First-principles data

Compound & Symmetry & System & Method & Result & observed \\
\hline
CoCrCl6 & - & sheet, +4% uniaxial strain along a shortest lattice vector, other dimensions held & PBEsol & electron affinity 5.43 eV & - \\
matlockite-type SrFCl & P4/nmm & -1.5% strain applied along the [100] axis & PBEsol & atomic volume 19.2 Å³ per atom & unstrained SrFCl (P4/nmm): volume = 19.74 Å³/atom (diffraction) \\